hexagonal Cr4NiGaC2 (space group P-6m2), +0.75% uniaxial strain along [11-20]
functional: PBEsol
volume per atom: 10.4 Å³/atom

V4CdO10 (space group Amm2)
functional: r2SCAN
length of lattice vector a: 11.31 Å
unit-cell parameter b: 3.605 Å
c-axis length: 10.83 Å
ρ: 3.582 g/cm³
average distance from each atom to its closest neighbor: 1.758 Å
shortest Cd nearest-neighbour distance: 2.201 Å

orthorhombic Fe3Pt (space group Immm)
functional: EAM (force field)
Voigt–Reuss–Hill shear modulus: 92.98 GPa
isotropic Young's modulus in the Voigt–Reuss–Hill (VRH) scheme: 247.8 GPa
ν_VRH: 0.333
longitudinal sound velocity vl (polycrystalline): 5.333 km s⁻¹
isotropic aggregate VS: 2.672 km s⁻¹
θD from the mean sound velocity: 394.6 K

beta-InSe (space group P63/mmc), +1% biaxial strain in the (0001) plane
functional: PBEsol0
calculated bandgap energy: 1.45 eV
expt.: unstrained InSe (P63/mmc): band gap 1.34 eV (single crystal, 17 K, optical absorption edge)